We ran GW (G₀W₀@PBEsol) on Bi₂O₅Si (space group Cmc2₁) and found that its computed bandgap is 3.80 eV. We ran DD-r2SCANH on TlCdInI3Br3 (space group P1) and found that its computed bandgap is 3.80 eV. We ran r2SCAN+rVV10 on Al₂IrPt₂ (space group P-3m1) (at 5 GPa) and found that its computed bandgap is 0.00 eV. When β-Ag₂CdI₄ (space group I-42m) is calculated with HSE06, the computed bandgap is 2.94 eV. In the lab, unstrained ZnSe0.5Te0.5 (alloy, F-43m) shows a band gap of 2.12 eV. We ran DD-RSH-CAM+SOC on Zn2TeSe (space group Cm) (+2.4% biaxial strain in the (001) plane, other dimensions held) and found that its computed bandgap is 2.24 eV. We ran HSE06 on eta-AuSn₄ (space group Ccce) ([100] axis strained by +3%, remaining dimensions unchanged) and found that its computed bandgap is 0.00 eV. When CdMg₂Te₄Zn (space group P-4m2) is calculated with HSE06, the computed bandgap is 2.37 eV. We ran GW (G₀W₀@HSE06) on AlGe₂In₃S₂ (space group C2) and found that its computed bandgap is 1.27 eV. When AsBeK₂PRb₂ (space group R3m) is calculated with PBE0, the computed bandgap is 2.12 eV. As measured, unstrained LiO3Ta (R3c) has a band gap of 4.8 eV (powder, UV-vis diffuse reflectance). We ran HSE06 on ferroelectric LiO₃Ta (space group R3c) (-1.6% isotropic strain within the (10-10) plane) and found that its computed bandgap is 5.45 eV. We ran HSE06 on AlIrPtTa (space group R3m) (same cell size and shape as TaIrCoAl) and found that its computed bandgap is 0.00 eV. In the lab, unstrained HfZr2 (phase not stated) shows a band gap of 0 eV (a metal, no gap). When HfZr₂ (space group P6/mmm) (-1% isotropic strain within the (0001) plane) is calculated with HSE06, the computed bandgap is 0.00 eV.